DFT results

Within HSE06, TlMn15S15Cl in R3m is found to have a mean atomic volume of 18.4 Å^3/atom.

YMgSn in I4/mmm was studied in r2SCAN, where its mean atomic volume equals 25.6 Å^3/atom.

F6 Li1 Na1 Rb1 Tl1 in C2/c, no. 15 was studied in r2SCAN, where its mean atomic volume equals 15.2 Å^3/atom.

Within r2SCAN, Ir3 Os5 Ta3 W1 Zn4 in R3m, no. 160 is found to have a mean atomic volume of 14.7 Å^3/atom.

Within PBEsol, Pb2 Ru2 Zr3 in I4/mmm, no. 139 is found to have a mean atomic volume of 20.9 Å^3/atom.

Within r2SCAN+rVV10, ordered Ba₀.₅Ca₀.₅YF₅ in I4/mmm, no. 139 is found to have a mean atomic volume of 13.6 Å^3/atom.

CsCuSc2S4 in P2/m was studied in r2SCAN+rVV10, where its mean atomic volume equals 21.6 Å^3/atom.

Within r2SCAN+rVV10, As12 Cs1 Sc18 Te9 in P6̄2m, no. 189 is found to have a mean atomic volume of 25.8 Å^3/atom.

Within r2SCAN, H2 O1 Zn1 in P3m1, no. 156 is found to have a mean atomic volume of 10.1 Å^3/atom.

Within r2SCAN, O4 V1 Zn2 in Imma, no. 74 is found to have a mean atomic volume of 10.5 Å^3/atom.

Within HSE06, Sr3CdO4 in Pm-3m is found to have a mean atomic volume of 16.1 Å^3/atom.

Mg1 Ni1 O7 P2 in C2, no. 5 was studied in r2SCAN+U, where its mean atomic volume equals 10.6 Å^3/atom.

Within r2SCAN+rVV10, 1T-HfTe2 in P-3m1 is found to have a mean atomic volume of 30.9 Å^3/atom.

Within r2SCAN+rVV10, CdSe (cadmium selenide) in Pa3̄, no. 205 is found to have a mean atomic volume of 25.7 Å^3/atom. Measurements on CdSe (P63mc) find a volume of 28.05 Å³/atom (diffraction).

Within r2SCAN, Ag15Cd4O20 in R3c is found to have a mean atomic volume of 13.4 Å^3/atom.

Ba1 Cd26 S27 in Fm3̄m, no. 225 was studied in r2SCANh, where its mean atomic volume equals 20.6 Å^3/atom.

Within r2SCAN, BaSr2V2O8 in R-3m is found to have a mean atomic volume of 14.5 Å^3/atom.

Within r2SCAN, Al6 Co17 Si1 Ta2 Ti6 in Fm3̄m, no. 225 is found to have a mean atomic volume of 12.3 Å^3/atom.

Within r2SCAN+rVV10, As3 Hf3 K2 P4 Pd9 in P6̄, no. 174 is found to have a mean atomic volume of 16.9 Å^3/atom.

In4 S8 Zr1 in R3m, no. 160 was studied in r2SCAN+rVV10, where its mean atomic volume equals 23.4 Å^3/atom.

Cl2 In2 O5 Sr3 in Cmc2₁, no. 36 was studied in r2SCAN+rVV10, where its mean atomic volume equals 17.2 Å^3/atom.

As2 Cs2 Ti1 in Ibam, no. 72 was studied in r2SCAN+rVV10, where its mean atomic volume equals 36.7 Å^3/atom.

Co2 Ni3 Sr1 in P6/mmm, no. 191 was studied in r2SCAN, where its mean atomic volume equals 14.7 Å^3/atom.

Within r2SCAN+rVV10, Bi7 La1 Se12 in P2₁/m, no. 11 is found to have a mean atomic volume of 28.2 Å^3/atom.

Within r2SCAN, Al11 Cu2 Pd24 Ta1 Zn10 in P3̄m1, no. 164 is found to have a mean atomic volume of 14.1 Å^3/atom.

Al2 Co1 Fe1 in P4/mmm, no. 123 was studied in r2SCAN, where its mean atomic volume equals 11.7 Å^3/atom.

Within r2SCAN, Ge1 Ir2 O6 in Pmma, no. 51 is found to have a mean atomic volume of 10.2 Å^3/atom.

Within r2SCAN, LiPa3O8 in P-6 is found to have a mean atomic volume of 14.8 Å^3/atom.

Cu2ZnSiSe4 in I-42m was studied in r2SCAN, where its mean atomic volume equals 21.1 Å^3/atom.

Within r2SCAN, Ge2 N11 Nd3 Si4 in P4bm, no. 100 is found to have a mean atomic volume of 12.9 Å^3/atom.

Within r2SCAN, Hf2 N4 Y1 in I4̄2d, no. 122 is found to have a mean atomic volume of 11.6 Å^3/atom.

Hg12 Mo1 O17 Zn6 in Cm, no. 8 was studied in r2SCAN, where its mean atomic volume equals 16.9 Å^3/atom.